CaCu5-type LaCo5 / r²SCAN / highest magnetic moment on any atom 1.87 μ_B / magnitude of the spin polarisation P at the Fermi energy 60 % [lab value: ordered moment 1.6 μB (for Co, 293 K, time-of-flight neutron powder diffraction)]